Within revPBE+D3, hexagonal LiO is found to have a hole effective mass (harmonic mean over directions) of 3.169 m₀.
Experiment gives Pd2Si (P-62m) a volume of 13.94 Å³/atom (diffraction). Pd$_{2}$Si in Fm$\bar{3}$m was studied in DFT (LDA), where its atomic volume equals 14.7 Å³/atom.
Experimentally, AlP (F-43m) has a band gap of 2.5 eV (0 K). Within hybrid DFT (HSE06), zinc-blende AlP is found to have a theoretical bandgap energy of 2.36 eV.
Within DFT (PBEsol), YGaPb in F$\bar{4}$3m is found to have an E$_{form}$ of -0.22 eV per atom.
Hf$_{2}$Si in I4/mcm was studied in DFT (PBEsol), where its electron-phonon coupling strength λ equals 0.248 and its electronic mean free path at T = 300 K equals 9.328 nm.
YP in Fm$\bar{3}$m was studied in AM05, where its electronic DOS in a window of about ±0.2 eV centered on the Fermi energy equals 0.116 states/eV per atom.
Within DFT (PBEsol), PtAl$_{4}$ in I4/mmm is found to have a crystallographic density D$_{x}$ of 6.500 g/cm3, an average nearest-neighbor distance ⟨d$_{NN}$⟩ of 2.733 Å, an a-axis lattice constant of 2.839 Å, a unit-cell edge length c of 19.20 Å and an average nearest-neighbor distance at the 12-coordinate Pt site of 2.721 Å.
Within PET-MAD-S 1.6+D3(BJ) (machine-learned potential), NiSi$_{3}$P$_{4}$ in I$\bar{4}$2m ((001) biaxial strain, ε = +2%) is found to have a strain-induced change in total energy of 5.329 meV per atom and a half-trace of the in-plane stress tensor (compression negative) of 2.445 GPa.
Within DFT (PBEsol), GaBNP in P3m1 ((0001) biaxial strain, ε = +3%) is found to have an elastic modulus C$_{33}$ of 397.6 GPa, an elastic modulus C$_{44}$ of 82.24 GPa, a strain-induced change in total energy of 25.25 meV per atom, a half-trace of the in-plane stress tensor (compression negative) of 11.04 GPa, a VRH Poisson's ratio of 0.177 and a polycrystalline longitudinal elastic wave velocity v$_{l}$ of 8.147 km s⁻¹.
Within DFT (PBE), Ga$_{3}$P$_{2}$Sb in I$\bar{4}$m2 is found to have a hole effective mass (harmonic mean over directions) of 0.083 m₀.
In experiments on LaAlO3 (R-3c), the band gap is 5.6 eV (perovskite). rhombohedral LaAlO3 in R-3c was studied in HSE06@PBE, where its theoretical bandgap energy equals 5.72 eV.
Experiment gives Rb2PbCl6 (Fm-3m) a volume of 29.43 Å³/atom (diffraction). Within DFT (PBEsol), Rb$_{2}$PbCl$_{6}$ in Fm$\bar{3}$m is found to have an atomic volume of 29.3 Å³/atom.